Computed values

Formula & Symmetry & Functional & Formation enthalpy [eV per atom] & experimental value \\
\hline
Li10Zn7Pb3 & C2 & r2SCAN meta-GGA & -0.27 & - \\
Zr2C (dizirconium carbide) & P-3m1 & rev-vdW-DF2 & -0.65 & - \\
rutile-type palladium(II) fluoride & - & PBE0 & -1.42 & formation enthalpy = -495 kJ/mol (at 298 K, by solution calorimetry) \\
Mg2CdBi2 & R3m & r2SCAN meta-GGA & -0.14 & - \\
CsGaO2 & Fmm2 & r2SCAN+U & -2.02 & - \\
RbSi3As3 & P2/m & r2SCAN meta-GGA & -0.32 & - \\
VO2F (vanadium dioxyfluoride) & Pm & r2SCAN+U+rVV10 & -2.42 & - \\
LiNdS2 & R-3m & r2SCAN meta-GGA & -2.04 & - \\
K2BaSiS4 & I-42m & HSEsol & -1.47 & - \\
SrMgGe & Pnma & DFT (PBE) & -0.54 & - \\
Na9Ba4O & R3 & r2SCAN meta-GGA & -0.39 & - \\
RbBiF6 (rubidium hexafluorobismuthate) & R-3 & HSE06 hybrid DFT & -2.26 & - \\
V8O7F2 & P-3m1 & r2SCAN+U+rVV10 & -2.27 & - \\
CsFe2F7 & Cmcm & r2SCAN+U & -2.75 & - \\
Y2CuTiO6 & P21/m & r2SCAN+U & -3.16 & - \\
Mg2Ti2NbN5 & I41/a & r2SCAN meta-GGA & -1.50 & - \\
Mn2Ga3 & I4/mmm & r2SCAN meta-GGA & -0.12 & - \\
BeAl2TiO6 & P-1 & r2SCAN meta-GGA & -3.22 & - \\
KRh2As2 & I4/mmm & r2SCAN+rVV10 & -0.69 & - \\
tetragonal thallium monoselenide & - & DFT (PBE) & -0.27 & formation enthalpy = -14.57 kcal/mol (298 K) \\
VO (vanadium monoxide) & Cmcm & r2SCAN+U & -2.09 & VO (Fm-3m): formation enthalpy = -426.8 kJ/mol (298 K) \\
Pb2O(SeO4) & C2/m & r2SCAN+rVV10 & -1.16 & - \\
ReS2Br8 & C2/m & r2SCAN+rVV10 & -0.13 & - \\
NaTlS & P4/nmm & r2SCAN+rVV10 & -0.79 & - \\